First-principles data

With r2SCAN + spin-orbit coupling, we obtain for KGeVTe3 in P21/m an orbital moments (spins along [−0.03 0 1], V) of -0.004 μB.
With r2SCAN + spin-orbit coupling, we obtain for BaCaTe4 in P4/nbm (remark: The undoped crystal's own electrons and holes change the coefficient by 10 μV/K or more up to 10¹⁹ per cm³ at 600 K and up to 10¹⁹ at 900 K, and the second set's often at heavier doping and lower temperature too. Those values, of which some even have their sign reversed, hang on the gap, and on giving electrons and holes the same relaxation time. r2SCAN usually makes a gap too narrow. HSE06 gives these bands a gap of 0.80 eV) a undoped Seebeck coefficient (a, 300 K) of 17 μV/K.
Calculations on Cu3N in Pm-3m (on the r2SCAN structure) with G₀W₀@r2SCAN yield a calculated band gap of 0.76 eV. Measurements on it find a band gap of 1.75 eV.
With r²SCAN, we obtain for 193Ir Mössbauer spectroscopy of rhombohedral Mg2Ir3Sn in R-3m a quadrupole splitting (Ir) of -4.54 mm/s, a field gradient Vzz (Ir) of -29.4 ×10²¹ V/m² and a field gradient's asymmetry (Ir) of 0.06.
With r²SCAN, we obtain for cubic KNa4Ag3F12 in Im-3 a Curie temperature of 1.1 K, a spin wave stiffness of 6.1 meV Å² and an exchange stiffness of 0.02 pJ/m.
Calculations on monoclinic Cs4Nb3Si4O17 in C2/m with r2SCAN shifted to the HSE06 gap yield a direct absorption at 589 nm of 1.1 per μm.
Calculations on rhombohedral CaFeTi(PO4)3 in R3c (temp. 300 K) with r2SCAN+U yield a frequency below which heat is carried in 100 nm grains (50%) of 82 cm-1 and a frequency below which heat is carried in 100 nm grains (90%) of 285 cm-1.
Calculations on tetragonal ScAu2In in P4/mmm with r²SCAN yield a quadrupole coupling size (Au) of 96.3 MHz and a highest NQR line (Au) of 48.2 MHz.
Calculations on hole carriers in monoclinic ReO2F3 in P21/c with r2SCAN + spin-orbit coupling (remark: The holes are so heavy that they may hop rather than move in bands, which the calculation assumes) yield a highest power factor over relaxation time (300 K) of 3.9 ×10¹⁰ W/(m K² s), a highest power factor over relaxation time (600 K) of 4.3 ×10¹⁰ W/(m K² s) and a highest power factor over relaxation time (900 K) of 3.8 ×10¹⁰ W/(m K² s).
With r2SCAN+rVV10 with HSE06 band edges, we obtain for P-3m1 SrMg2Bi2(10-11) on I-42d CuGaTe2(103) (remark: this method missed its lab check) a valence offset (film less substrate) of 0.33 eV.
Calculations on monoclinic Cr3Pd2 in C2/m with r²SCAN yield a net moment of 0.00 μB per atom.
With r2SCAN+rVV10, we obtain for Fr2AuO2 in I4/mmm a field gradient Vzz (Au) of -61.9 ×10²¹ V/m², a field gradient's asymmetry (Au) of 0.51, a quadrupole coupling size (Au) of 819 MHz and a highest NQR line (Au) of 427 MHz.
With r²SCAN, we obtain for tetragonal Zr2MnAu in P4/mmm a magnon bandwidth of 575 meV, a spin wave stiffness of 991 meV Å² and an exchange stiffness of 9.8 pJ/m.
Calculations on trigonal Ge2As2Se5 in P-3m1 with HSE06 + spin-orbit coupling yield a undoped Seebeck coefficient (300 K) of -75 μV/K, a undoped Seebeck coefficient (600 K) of 7 μV/K and a undoped Seebeck coefficient (900 K) of -7 μV/K.
With r2SCAN with HSE06 band edges, we obtain for a Nb_Ti center in geikielite (MgTiO3) (defect formation energy minimized over growth conditions) a formation energy with Fermi level in mid gap of -1.21 eV.
Calculations on EuZn2Sb2 in P-3m1 with r2SCAN+U yield a Curie Weiss temperature of 0.70 K. Experiment gives it a Curie-Weiss temperature of 8.2 K (in the basal plane, from the magnetic susceptibility, on a single crystal).
With r2SCAN with HSE06 band edges, we obtain for a Mn_Hf center in triclinic HfZr3O8 in P1 (defect formation energy minimized over growth conditions) a formation energy with Fermi level in mid gap of 0.75 eV.
Calculations on hexagonal V4AuC2Sb in P-6m2 with r2SCAN + spin-orbit coupling yield a magnetic anisotropy constant of 0.15 MJ/m³ and a magnetic anisotropy energy of 0.048 meV per magnetic atom.
Calculations on tetragonal WCrPt6 in P4/mmm with r²SCAN yield a field gradient Vzz (W) of 0.61 ×10²¹ V/m².
With r2SCAN with HSE06 band edges, we obtain for a Nb_Zr center in orthorhombic perovskite SrZrO3 in Pnma (defect formation energy minimized over growth conditions) (remark: further charges may be stable) a formation energy with Fermi level in mid gap of -1.38 eV.
With r2SCAN+rVV10, we obtain for hexagonal Rb6AlS4 in P63mc a volume of 32.8 Å³ per atom.
With r²SCAN, we obtain for 197Au Mössbauer spectroscopy of orthorhombic Ag3Au in Pmmm a quadrupole splitting (Au) of -0.68 mm/s, a field gradient Vzz (Au) of -6.09 ×10²¹ V/m² and a field gradient's asymmetry (Au) of 0.61.
With r2SCAN with HSE06 band edges, we obtain for a F_S center in Ruddlesden–Popper Nd2Ti2O5S2 (defect formation energy minimized over growth conditions) (remark: further charges may be stable) a formation energy with Fermi level in mid gap of -0.42 eV.
With r²SCAN, we obtain for monoclinic InAl2N3 in Cc a powder d of 1.96 pm/V, a largest d with pump and harmonic polarised alike of 2.82 pm/V and a Miller ratio of 0.028 pm/V.